Calculated properties

Crystal & Functional & Calculated band gap [eV] & experiment \\
\hline
gamma-Ag$_2$WO$_4$ & r2SCAN+rVV10 & 2.04 & band gap 3.21 eV (powder, diffuse reflectance) \\